Crystal & Space group & Case & Functional & Remark & Result & experiment \\
\hline
NiHg2CdPb2 & R-3m & - & MACE-MPA-0 (machine-learned potential) & without LO-TO splitting & maximum zone-center phonon frequency (no LO-TO splitting) 159 cm⁻¹ & - \\
Ta2Mo2SSe7 & P3m1 & neutral Mo monovacancy (site 1 of 2), 36-atom cell, from the pure elements & PBE+D3(BJ) & - & formation enthalpy 5.48 eV & - \\
GeSiO4 & Cmmm & (100)-oriented surface, 15.3 Å film & rSCAN & - & EA 5.32 eV & - \\
GaNbO4 (gallium orthoniobate) & Cmmm & (010)-oriented surface, 10.0 Å film & HSE06@PBE & - & calculated energy gap 3.65 eV & - \\
L10 MgIn & - & - & DFT-PBE & - & cell length a 3.259 angstrom; length of lattice vector c 4.432 angstrom; mass density 4.909 g cm⁻³; nearest-neighbor distance averaged over all atoms 3.197 angstrom; shortest interatomic contact 3.197 angstrom & a = 3.25, c = 4.39 Å (NaBi type) \\
HgZnS2 & P3m1 & (11-20)-oriented surface, 5.9 Å film & HSE06@PBE & - & calculated energy gap 2.80 eV & - \\
GaAlN2 & Pmn2_1 & O on the N site (next to 1 Al and 3 Ga), 1 in 16 & MACE-MPA-0+D3(BJ) (machine-learned potential) & - & ΔE_sub -1.84 eV & - \\
hexagonal tungsten silicide & P6_222 & Ga on the Si site, 1 in 18 & DFT-PBE & - & cell length a 4.640 angstrom; length of lattice vector c 6.620 angstrom; avg. dopant–NN distance (10 neighbors) 2.663 angstrom; change in average atomic volume 0.724 % & - \\
MnZnS2 & P4/mmm & - & DFT-PBE & - & density of states within about 0.4 eV of the Fermi energy 0.231 states/eV per atom; spin polarisation in the vicinity of the Fermi level 15.26 %; Γ-point frequency of the computational cell's topmost phonon branch 285.7 cm⁻¹; maximum local spin moment 4.433 μB; ΔE_mix vs. Fm-3m MnS and Fm-3m ZnS -9.345 meV atom⁻¹ & - \\
Bi3Se4 & R-3m & 2D sheet, 1 layer & DFT (LDA) & - & formation enthalpy -0.27 eV atom⁻¹ & - \\
CdHgTe2 & P-4m2 & - & DFT-PBE & doubtful: it includes the strain energy of another functional's geometry & ΔE_mix vs. F-43m HgTe and F-43m CdTe 4.534 meV atom⁻¹ & - \\
rocksalt zirconium(IV) carbide & - & Y on the Zr site, 1 in 16 & DFT-PBEsol & - & density of states within about 0.4 eV of the Fermi energy 0.168 states/eV per atom & - \\
Al2Cu & P-3m1 & - & DFT (r2SCAN) & - & density of states within about 0.4 eV of the Fermi energy 0.250 states/eV per atom & - \\
rutile iridium(IV) oxide & - & - & DFT-PBEsol & - & volume 10.6 Å^3/atom & volume = 10.68 Å³/atom (diffraction) \\
Bi2FeAlO6 & R3 & Mg on the Al site, 1 in 4 & DFT-PBEsol & doubtful & calculated HOMO-LUMO gap 0.000 eV & - \\
YNbO4 (yttrium orthoniobate) & P2_1 & neutral Nb monovacancy, 24-atom cell, from the pure elements & SCAN & doubtful: it includes the strain energy of another functional's geometry & formation enthalpy 15.30 eV & - \\